Relaxed structures from a DFT study of interstitial Ti in BN (P63/mmc)

They can include metastable forms and reference structures, such as a clean host or a free molecule. Learned potentials proposed many of the starting structures, and made any amorphous part.

A periodic cell (B48N48Ti, charge +4), relaxed in DD-RSH-CAM with forces of up to 0.11 eV/Å left:
97
Lattice="3.7508 -6.4965 6.5286 -7.5016 0 6.5286 -5.001 -8.662 0" pbc="T T T"
B -2.474 -7.201 1.646
N -2.502 -5.776 1.647
B -1.247 -5.054 1.633
N -3.768 -7.952 1.673
N -6.236 -7.948 1.713
B -3.743 -5.042 1.706
N -3.75 -3.61 1.689
N -1.248 -3.608 1.664
B -2.505 -2.899 1.715
B 0 -2.921 1.674
N 0.003 -1.429 1.713
N -5.002 -5.766 1.783
N -2.509 -1.449 1.79
B -3.705 -9.413 1.871
B -5 -7.167 1.884
B -1.29 -0.75 1.886
N 1.238 -5.045 4.741
B -3.759 -12.255 4.828
B -8.739 -7.94 4.835
B -0.018 -5.774 4.825
B -6.243 -3.62 4.823
N -5.005 -11.546 4.874
N -2.502 -11.55 4.872
B -7.503 -10.109 4.896
B -5.001 -10.105 4.9
B -2.497 -10.102 4.901
N -8.756 -9.383 4.878
N -6.253 -9.384 4.885
N -3.75 -9.385 4.891
N -1.25 -9.384 4.908
B -6.249 -7.937 4.896
B -3.749 -7.94 4.911
B -1.255 -7.945 4.899
N -7.497 -7.218 4.865
N -4.997 -7.22 4.889
N -2.5 -7.219 4.904
N -0.001 -7.216 4.866
B -7.502 -5.773 4.855
B -5 -5.775 4.896
B -2.506 -5.775 4.902
N -6.248 -5.054 4.866
N -3.752 -5.052 4.906
N -1.255 -5.053 4.878
B -3.75 -3.612 4.899
B -1.253 -3.609 4.886
N -5.004 -2.885 4.873
N -2.503 -2.887 4.904
B -4.977 -1.459 4.863
Ti 3.726 -6.501 6.524
B -6.247 -9.38 8.147
N -6.252 -7.936 8.143
B -7.499 -7.211 8.139
B -5.002 -7.217 8.144
N -7.503 -5.772 8.135
B -6.254 -5.055 8.149
B -3.778 -13.696 8.211
N -6.25 -12.27 8.158
N -3.751 -12.271 8.195
B -7.499 -11.547 8.165
B -5.003 -11.543 8.164
B -2.51 -11.537 8.238
N -7.498 -10.104 8.165
N -5.001 -10.103 8.152
N -2.503 -10.103 8.194
B -8.735 -9.38 8.207
B -3.752 -9.382 8.163
B -1.25 -9.383 8.207
N -8.754 -7.939 8.161
N -3.754 -7.937 8.171
N -1.253 -7.938 8.202
B -2.502 -7.22 8.166
B -0.013 -7.218 8.24
N -5.001 -5.772 8.165
N -2.499 -5.773 8.175
N 0.003 -5.775 8.198
B -3.751 -5.052 8.155
B -1.25 -5.048 8.17
N -6.25 -3.607 8.178
N -3.748 -3.61 8.176
B -4.993 -2.9 8.216
N -9.989 -10.111 8.292
B -7.46 -14.408 11.191
B -3.748 -7.989 11.158
B -5.045 -5.741 11.164
N -8.755 -13.726 11.343
N -6.243 -13.709 11.288
B -6.247 -12.258 11.348
B -5.01 -10.114 11.338
N -3.75 -9.389 11.266
B -8.752 -12.235 11.382
N -7.503 -11.548 11.392
N -5.002 -11.546 11.368
B -7.507 -10.102 11.411
N -6.251 -9.38 11.387
B -6.283 -7.957 11.38
N -4.987 -7.206 11.356
N -2.518 -7.208 11.359
